| compound | symmetry | case | functional | remark | mean atomic volume [Å^3/atom] | observed |
|---|---|---|---|---|---|---|
| Na2WO4 | Fd-3m | at 10 GPa | PET-OMAD-S (machine-learned potential) | - | 11.9 | Na2WO4 (Fd-3m) at ambient pressure: volume 13.59 Å³/atom (298 K, diffraction) |
| Al4B4N4As3P | P-6m2 | +3% biaxial strain in the (0001) plane | PBE+D3(BJ) | - | 15.5 | - |
| SnPtS₄ | C2/m | - | r2SCAN+rVV10 | - | 21.3 | - |
| La₂CoTiO₆ | Fm-3m | - | MACE-MPA-0 (machine-learned potential) | not the ground state | 12.3 | - |
| rutile SnO₂ | P4₂/mnm | relaxed from Imma | GGA-PBE | - | 12.6 | volume 11.92 Å³/atom (diffraction) |
| YInN2 | R-3m | at 4.5 GPa | GGA-PBE | - | 13.6 | - |
| YScO₃ | P3m1 | - | MACE-MPA-0+D3(BJ) (machine-learned potential) | - | 12.4 | - |
| Mo3Ru5 | Pmm2 | +3% biaxial strain in the (001) plane | PET-OMat-S (machine-learned potential) | - | 15.0 | - |
| Ti₂CrCN₂ | P-3m1 | - | PET-OMat-S (machine-learned potential) | - | 9.5 | - |
| SnSi₅ | P3m1 | -0.5% biaxial strain parallel to (0001) | GGA-PBE | - | 22.6 | - |
| HfTaVN₃ | P3m1 | - | PET-OMat-S (machine-learned potential) | - | 10.5 | - |
| Na3PdNiO4 | Cmcm | - | PBE+U | - | 14.0 | - |